DFT results

LaFeSi (P4/nmm), Mn_Fe defect, 1 in 8; PBE; lattice parameter a 4.085 angstrom; lattice parameter c 7.285 angstrom; mean dopant–neighbour distance over the 4 closest atoms 2.405 angstrom; volumetric strain based on volume per atom 0.643 %
PtNiAl2 (P4/mmm), (110) surface plane, 8.4 Å film; revPBE; density of states N(E) averaged over approximately EF ± 0.2 eV 0.488 states/eV per atom
indium monosulfide (InS) (P63/mmc), two-dimensional (2D) nanosheet, 4 layers; PBE+D3(BJ); CBM effective mass 0.20 m_0
MgIn3 (I4/mmm), (100) surface plane, 4.6 Å film; r²SCAN; computed VBM–CBM gap 0.00 eV
Nb2WMo2 (I4/mmm), (101) surface, 6.3 Å film; PBE; E_surf 3.13 J m⁻²
bcc indium, (001) surface plane, 5.7 Å film; r²SCAN; density of states N(E) averaged over approximately EF ± 0.2 eV 0.566 states/eV per atom
GST124 (GeSb2Te4) (R3m), two-dimensional (2D) nanosheet, 2 layers; rev-vdW-DF2 (remark: doubtful); work function Φ 4.40 eV
rutile magnesium fluoride; SevenNet-l3i5+D3(BJ) (machine-learned potential); average volume per atom 11.0 A^3/atom; vs experiment: volume 10.73 Å³/atom (diffraction)
ordered In0.75Ga0.25Se0.625S0.375 (P3m1); MACE-MPA-0+D3(BJ) (machine-learned potential); elastic stiffness constant C44 10.76 GPa
La3Pb7 (Cmmm), (100) surface, 4.8 Å film; PBE; work function Φ 3.40 eV
AgAl (P-6m2), under -0.8% of biaxial strain in the (0001) plane; r2SCAN+D3(BJ); density of states N(E) averaged over approximately EF ± 0.4 eV 0.226 states/eV per atom
ordered HfS1.5Se0.5, neutral v_S defect (site 1 of 3) in a sheet, 36-atom cell; PBEsol (remark: doubtful: the moment doesn't fit the electron count, so bands are partly filled on this k-mesh); total spin moment per cell 0.921 Bohr magnetons; maximum spin magnetic moment on a single atom 0.039 Bohr magnetons
α-MoSi2 (I4/mmm), (001) surface, 11.7 Å film; vdW-DF-cx; work function Φ 4.57 eV; vs experiment: MoSi2 (I4/mmm): work function 4.73 eV
magnesium titanate (MgTiO3), neutral Ti_Mg defect in a sheet, 30-atom cell; r²SCAN; geometric thickness (center to center of the outermost atoms) 3.200 angstrom; mean outward NN displacement Δr around the defect -0.106 angstrom; maximum atomic displacement in the host lattice 0.146 angstrom
Bi3SbTe6 (Cm); r2SCAN+D3(BJ); lattice parameter a 7.560 angstrom; lattice constant b 4.365 angstrom; lattice parameter c 21.00 angstrom
CdSnAsP (I212121); PBE+D3; formation energy referenced to the I-42d phases of CdSnAs2 and CdSnP2 4.353 meV/atom
Ti3NbN4 (P4/mmm); PBE; density of states N(E) averaged over approximately EF ± 0.4 eV 0.453 states/eV per atom
ordered Ta0.5Nb0.5Al3 (P4/mmm), neutral v_Nb defect, 32-atom cell; PBE; mean outward NN displacement Δr around the defect -0.018 angstrom; maximum atomic displacement in the host lattice 0.112 angstrom
rhombohedral BiAlO3, neutral v_Al defect, 40-atom cell; r2SCAN+D4; total spin moment per cell 1 Bohr magnetons; maximum spin magnetic moment on a single atom 0.065 Bohr magnetons
YScAlN3 (P1), neutral v_Y defect (site 2 of 2), 24-atom cell, from the pure elements; LDA (remark: doubtful: it includes the strain energy of another functional's geometry); E_form 9.16 eV
zinc blende boron phosphide; rSCAN (remark: doubtful: it includes the strain energy of another functional's geometry); ΔHf -0.49 eV atom⁻¹; vs experiment: formation enthalpy -115.5 kJ/mol (cubic, 298 K)
KBa2AsBr2 (Amm2), Ca_Ba defect, 1 in 8; HSE06+D3(BJ)-ATM; computed largest energy gap near the Fermi level 1.642 eV; computed highest occupied to lowest unoccupied eigenvalue gap 1.642 eV
double perovskite strontium aluminum tantalate, neutral Sr_Al defect, 40-atom cell, from the pure elements; PET-OMat-S (machine-learned potential); E_form 6.33 eV
Ca3MgTe8 (R-3); SevenNet-0 (machine-learned potential); ΔHf -0.91 eV atom⁻¹